Calculated properties

Task: estimate the r2SCAN result for GaAl2B2As5 (Imm2).
Answer: longest center-to-vertex distance in the As coordination polyhedron 2.414 Å

Task: estimate the PBE+D3(BJ) result for TiSn2S5Se (P3m1) (+2.25% uniaxial deformation along [0001]).
Answer: lattice parameter along the a axis 3.592 Å, unit-cell parameter c 17.67 Å, mass per unit volume 4.412 g/cm³, average distance from each atom to its closest neighbor 2.538 Å, d_min(Ti–first shell) 2.436 Å and longest center-to-vertex distance in the Ti coordination polyhedron 2.599 Å

Task: estimate the vdW-DF-cx result for H2SO3 (P1).
Answer: volume 10.5 Å³ per atom

In experiments on unstrained SrZn2Ge2 (I4/mmm), the band gap is 0 eV (metallic, no gap).
Task: estimate the r2SCAN result for SrZn2Ge2 (I4/mmm) (ε_biax = +2% in the (001) plane, all other strains zero).
Answer: calculated bandgap 0.00 eV

Q: What does PBE give for a sheet of WTe2 (-0.8% biaxial strain in its plane)?
A: The density of states within about 0.2 eV of the Fermi energy is 0.174 states/eV per atom.

Q: What does PBEsol+U give for CsCl-type LiAg (Pm-3m) (remark: without LO-TO splitting)?
A: The highest optical phonon frequency at Γ is 344 cm-1.

In experiments on unstrained SiO2 (P6222), the volume is 13.23 Å³/atom (diffraction).
Task: estimate the PBE result for SiO2 (P6222) (-2% biaxial strain in the (11-20) plane).
Answer: volume 13.9 Å³ per atom

Experimentally, ZrO2 (P21/c) has a volume of 11.73 Å³/atom (298 K, diffraction).
Q: What does PBEsol give for zirconia (Pnma)?
A: The volume is 21.0 Å³ per atom.

Q: What does HSE06@PBE give for B6Sb5N (P31m)?
A: The calculated bandgap is 0.91 eV.

Task: estimate the PBE result for rutile ruthenium dioxide (under biaxial strain of +2% in the (001) plane).
Answer: density of states within about 0.2 eV of the Fermi energy 0.661 states/eV per atom

Q: What does PBE give for ScIn2GaO6 (R3) (under biaxial strain of -2% in the (0001) plane) (remark: doubtful)?
A: The harmonic average of the effective mass of holes over crystal directions is 2.512 m0 and the E_strain is 10.58 meV atom⁻¹.

Q: What does PBEsol give for Ba3GeSe4 (Pm-3m)?
A: The lattice parameter along the a axis is 6.388 Å, the mass per unit volume is 5.099 g/cm³ and the average distance from each atom to its closest neighbor is 3.194 Å.

Task: estimate the PBEsol result for RhPd (P4/mmm) (-3.6% uniaxial deformation along [110]) (remark: without LO-TO splitting).
Answer: highest optical phonon frequency at Γ 234 cm-1

Q: What does PET-MAD-S 1.6 (machine-learned potential) give for B3NAsSb (P3m1)?
A: The lowest ω_opt(Γ) (< 0 if imaginary) is -139.5 cm-1.

Q: What does r²SCAN+rVV10 give for ZrSiGe2 (P-4m2)?
A: The density of states within about 0.2 eV of the Fermi energy is 0.360 states/eV per atom and the average Fermi velocity is 3.336 10⁵ m/s.

Task: estimate the PBE result for Al2Ga2N3As (Cm).
Answer: ΔEf -0.46 eV atom⁻¹